Calculated properties

Within PBEsol+DMFT, Mg1 O3 V1 (Cmcm) is found to have a largest lasting moment of a d shell in the paramagnet of 1.014 μB and a largest instantaneous moment of a d shell of 1.585 μB.

Within GGA-PBEsol, TaPd12Sn3 (P4/mmm) is found to have a density of states within about 0.4 eV of the Fermi level of 0.290 states/eV per atom.

Within HSE, a neutral Pt vacancy in BaRhPtIn2 (P4/nmm) (30-atom cell, from the pure elements) (remark: doubtful: it includes the strain energy of another functional's geometry) is found to have a formation energy of 1.92 eV.

Within HSE, a neutral In interstitial in Au2AgIn2 (Pmmn) (30-atom cell, from the pure elements) (remark: doubtful: it includes the strain energy of another functional's geometry) is found to have a formation energy of 0.63 eV.

Mg3 Rh4 V1 (R-3m) was studied in OFR2, where its density of states within about 0.4 eV of the Fermi level equals 0.459 states/eV per atom.

The (001) surface plane of Cd1 Pb4 S5 (Immm) (10.3-Å-thick slab) was studied in vdW-DF3-opt1, where its work function equals 4.57 eV.

Within GGA-PBEsol, a Pb-on-In substitution in Hf1 In2 O7 Si1 (Cm) (substitution level 1/6) is found to have a net spin moment of the cell of 0.998 μB and a largest spin moment on one atom of 0.213 μB.

Within GGA-PBEsol, a neutral Al-site vacancy (site 1 of 2) in Al3 Ba2 (P-1) (30 atoms per supercell) is found to have a density of states within about 0.4 eV of the Fermi level of 0.631 states/eV per atom.

Within GGA-PBEsol, a neutral Ba-site vacancy in Ba1 Mg2 Sb2 (I4/mmm) (vs. pure elements, 45 atoms/cell) (remark: doubtful) is found to have a formation energy of 3.45 eV.

Within TASK, Zn14FeS6Se9 (P1) is found to have a largest spin moment on one atom of 3.577 μB.

Within r²SCAN+SOC, a Cu-on-Ru substitution in marcasite-type ruthenium dinitride (substitution level 1/8) (remark: doubtful: it includes the strain energy of another functional's geometry) is found to have a substitution energy of 0.85 eV.

Within r²SCAN+D3(BJ)-ATM, a sheet of Hf2TiSe6 is found to have an electron affinity of 5.24 eV.

Within mBEEF, Ga1 Ni6 Ta1 (P4/mmm) (remark: doubtful: the average over energy may be far from the value at the Fermi level itself, and can even change the other way) is found to have a density of states within about 0.4 eV of the Fermi level of 0.439 states/eV per atom.

Within rev-vdW-DF2, a free-standing 2D crystal of Ir1 P1 S3 Se1 (C2/m) (2 monolayers) is found to have a computed band gap of 1.40 eV.

ScZr4In (C2/m) was studied in GGA-PBEsol, where its density of states within about 0.4 eV of the Fermi level equals 1.162 states/eV per atom.

kaliochalcite (KH3Cu2S2O10) was studied in r²SCAN, where its lattice constant a equals 8.958 Å, its lattice constant b equals 6.248 Å and its lattice constant c equals 7.708 Å. In the lab, KH3Cu2S2O10 (C2/m) shows a = 8.955, b = 6.265, c = 7.628 Å (diffraction, on the paper's own axes).